Simulation summary

We ran LDA on GaAlN2 (gallium aluminum nitride) (P3m1, no. 156) (+1% uniaxial strain along [0001]) and found that its mean atomic volume is 10.8 Å³ per atom.
We ran MACE-MPA-0 (machine-learned potential) on AgGaSeTe (Cc, no. 9) and found that its mean atomic volume is 28.7 Å³ per atom.
We ran PET-MAD-S 1.6 (machine-learned potential) on Rb2AgSbCl6 (Fm-3m, no. 225) and found that its mean atomic volume is 30.0 Å³ per atom.
When Pb2ZrTiO6 (P4mm) is calculated with PBEsol, the mean atomic volume is 13.5 Å³ per atom.
We ran RPBE on Au (Fm-3m) (at 2.5 GPa) and found that its mean atomic volume is 18.4 Å³ per atom. In experiments on Au (Fm-3m) at ambient pressure, the volume is 16.88 Å³/atom (293 K, diffraction).
We ran LDA on Al2B3N2P3 (Cm) (+3% uniaxial strain along [010]) and found that its mean atomic volume is 11.9 Å³ per atom.
When tausonite (strontium titanate) (-1% uniaxial strain along [110]) is calculated with rigid-ion Morse (force field), the mean atomic volume is 12.0 Å³ per atom. In the lab, unstrained SrTiO3 (Pm-3m) shows a volume of 11.91 Å³/atom (diffraction).
We ran r²SCAN on Ga4AsSb3 (Amm2, no. 38) (Amm2 order with 42% unlike pairs) and found that its mean atomic volume is 27.3 Å³ per atom.
When LiCu4PSb2 (P4/mmm) is calculated with PBEsol, the mean atomic volume is 20.0 Å³ per atom.
When zinc metasilicate (Imm2, no. 44) (started as Imm2) is calculated with rigid-ion Morse (force field), the mean atomic volume is 9.1 Å³ per atom. Experimentally, ZnSiO3 (C2/c) has a volume of 11.05 Å³/atom (diffraction).
We ran PBE+D3(BJ) on wurtzite boron phosphide (P6_3mc, no. 186) and found that its mean atomic volume is 11.4 Å³ per atom. Experimentally, BP (F-43m) has a volume of 11.77 Å³/atom (diffraction).
We ran PBE on Ni3Ga2Sb2 (C2/m) (+1.5% uniaxial strain along [100]) and found that its mean atomic volume is 17.4 Å³ per atom.